In experiments on YS (Fm-3m), the volume is 20.65 Å³/atom (diffraction). Within GGA-PBEsol, NaCl-type YS is found to have a volume of 20.3 Å³ per atom.
Within MACE-MPA-0 (machine-learned potential), Pt3Ti3Ge2Si (space group Imm2, No. 44) ((001)-plane biaxial strain: -0.8%) is found to have a volume of 17.6 Å³ per atom.
Within r²SCAN, BiIn2Ni3 (space group P6/mmm, No. 191) ((0001)-plane biaxial strain: +2.25%) is found to have a volume of 18.2 Å³ per atom.
Within HISS+SOC, IrFeYSi2 (space group I-4m2, No. 119) ((001)-plane biaxial strain: +2%) is found to have a volume of 15.8 Å³ per atom.
Within optPBE-vdW, Pd2BaSi (space group Pmmn, No. 59) is found to have a volume of 23.3 Å³ per atom.
Within SevenNet-l3i5+D3(BJ) (machine-learned potential), TiSn3S8 (space group P3m1) (+1% uniaxial strain along [1-100]) is found to have a volume of 21.8 Å³ per atom.
TiMgF6 (space group P-31c, No. 163) (ε_[0001] = +3%, uniaxial) was studied in r²SCAN, where its volume equals 12.2 Å³ per atom.
Within HSE, ordered Mg0.8Zn0.2Se0.2Te0.8 (space group Cm, No. 8) is found to have a volume of 31.2 Å³ per atom.
When unstrained SiO2 (P6222) is measured, the volume is 13.23 Å³/atom (diffraction). Within HSE, beta-quartz SiO2 (ε_[0001] = +1.2%, uniaxial) is found to have a volume of 13.7 Å³ per atom.
Within GFN1-xTB (tight binding), SnPbGe4Si10 (space group Amm2) (+0.75% biaxial strain in the (010) plane) is found to have a volume of 24.3 Å³ per atom.
Within r²SCAN, Mg2Cd2ZnSe5 (space group Imm2) is found to have a volume of 26.5 Å³ per atom.
Ag2BaSiSe2Te2 (space group Fmm2, No. 42) (ε_[001] = +2%, uniaxial) was studied in HSE, where its volume equals 29.7 Å³ per atom.